First-principles data

- VWN2 in R-3m: PBEsol (remark: doubtful) average volume per atom 9 Å^3/atom
- Cs2AuInBr6 in P4/mmm: PET-OMAD-S (machine-learned potential) G_H 12.47 GPa, polycrystalline Young's modulus (Hill) 32.87 GPa, elastic constant C11 61.39 GPa, elastic constant C12 16.78 GPa, elastic constant C13 17.68 GPa, elastic constant C33 45.97 GPa
- GeCSi2O8 in P3: r2SCAN hole effective mass (harmonic mean over directions) 1.991 mₑ
- Ba3RhFeO6 in R-3c: PBE+U E_f -2.4 eV atom⁻¹
- Mn3AlC in Pm-3m, at a pressure of 10 GPa: r2SCAN (remark: doubtful) average volume per atom 12 Å^3/atom
- RuCoNi2Al4 in R-3m: SevenNet-0 (machine-learned potential) bulk elastic modulus 173 GPa
- Fe2IrPd5 in I4/mmm, at 8 GPa: PBE average volume per atom 14 Å^3/atom
- Sn6O in P-31m, at a pressure of 2 GPa: GFN1-xTB (tight binding) average volume per atom 18 Å^3/atom
- Li6AsO5Cl in F-43m: PBEsol effective mass of electrons 0.55 mₑ
- Cd2ZnS2Se in P3m1: Stillinger-Weber (force field) average volume per atom 24 Å^3/atom
- Ti3VAl2C2 in P3m1, +2% (0001) biaxial strain: r2SCAN average volume per atom 14 Å^3/atom
- TiWO5 in Pm, at a pressure of 5 GPa: PET-OMat-S (machine-learned potential) average volume per atom 12 Å^3/atom
- Na2InCrO4 in C2/m: MACE-MPA-0 (machine-learned potential) bulk elastic modulus 98 GPa
- ordered Hf0.25Zr0.75O2 in Amm2: PBEsol E_f -3.6 eV atom⁻¹
- KAu3S2 in C2/m, (001) plane strained biaxially by -2.25%, remaining dimensions unchanged: HSE06@PBE calculated direct gap E_g,dir 2.020 eV
- InGaNAs in R3m: optB88-vdW (remark: doubtful) ⟨v_F⟩ 3.650 10⁵ m/s
- CoCuAl3 in P3m1, (11-20) plane strained biaxially by +2%, remaining dimensions unchanged: PBEsol (remark: doubtful) strain energy 10.62 meV atom⁻¹
- PbAl2ZrO6 in R32: rSCAN calculated E_gap 2.4 eV
- WZ InP: PBE elastic constant C33 119.1 GPa, elastic constant C44 25.80 GPa, Poisson's ratio (Voigt–Reuss–Hill average) 0.279, estimated Vickers hardness (empirical correlation) 4.654 GPa, v_L (polycrystal) 4.686 km/s, S-wave velocity of the polycrystalline material 2.595 km/s [observed: InP (F-43m): Poisson's ratio = 0.36, Knoop hardness = 5.4 GPa; InP (zincblende, F-43m): longitudinal speed of sound = 5.13 km/s (300 K), transverse speed of sound = 3.1 km/s (300 K)]
- t-HfO2: r2SCAN E_f -3.9 eV atom⁻¹ [observed: HfO2 (monoclinic, P21/c): formation enthalpy = -1113 kJ/mol (298 K)]
- HfSnSe4, two-dimensional (2D) nanosheet: PW91 calculated E_gap 0.0 eV
- CoGe in Pm-3m, on the lattice of RuGe: r2SCAN ⟨v_F⟩ 6.187 10⁵ m/s, largest local magnetic moment (spin contribution) 1.118 μB
- FeSb in Cmcm, +0.5% (001) biaxial strain: PBEsol net magnetization 0.0 μB per atom
- cubic elpasolite Rb2KVF6, -2.4% [111] uniaxial strain: WC mean density of states in a window of roughly ±0.2 eV centred on E_F 0.753 states/eV per atom, spin polarisation near the Fermi level 100 %, largest local magnetic moment (spin contribution) 1.492 μB